Simulation summary

crystal; symmetry; case; theory; remark; result; expt.
barium ruthenium rhodium silicide (BaRu6Rh6Si6); R-3m, rhombohedral; spin-restricted; r²SCAN; -; "shear elastic modulus 67.2 GPa; elastic modulus (E) 178 GPa"; -
CuVSb2S6; P1, triclinic; -; r2SCAN+rVV10; -; "shear elastic modulus 18 GPa; elastic modulus (E) 46 GPa"; -
Li3Fe(BO3)2; P21/c, monoclinic; -; r2SCAN+U; -; "crystal density 2.96 g cm⁻³; energy above the convex hull of competing phases 10 meV per atom"; -
Fe2Co3Ga; P-3m1; -; r²SCAN; -; volume 11 Å^3/atom; -
B20 CoGe; -; -; r²SCAN; the magnetic order is undecided; magnetic moment per atom 0.0 μB/atom; -
Na2Bi4O7; C2/c; (100) surface; r²SCAN; -; surface energy 0.3 J/m^2; -
Tm6Ni2Hg; Immm; (110) surface, no spin; r²SCAN; -; work function Φ 3.4 eV; -
lanthanum copper oxide (LaCu2O4); C2/c, monoclinic; -; r2SCAN+U; -; ΔE_f -1.9 eV per atom; -
elpasolite Rb2NaInF6; -; -; HSE06; -; theoretical energy gap 7.8 eV; -
L21 Ni2HfGa; -; -; r²SCAN; -; volume 14 Å^3/atom; volume = 13.81 Å³/atom (diffraction)
Nb-Co-Pt compound Nb4CoPt3; Pmm2, orthorhombic; -; r²SCAN; -; magnetic moment per atom 0.1 μB/atom; -
BeAl2SiN4; I-42m, tetragonal; -; AFQMC on cohesion (with the RPA's size correction); -; "auxiliary-field QMC cohesive energy E_coh 5.82 eV per atom; correlation fraction of the cohesive energy (E_coh^corr/E_coh) 33.8 %"; -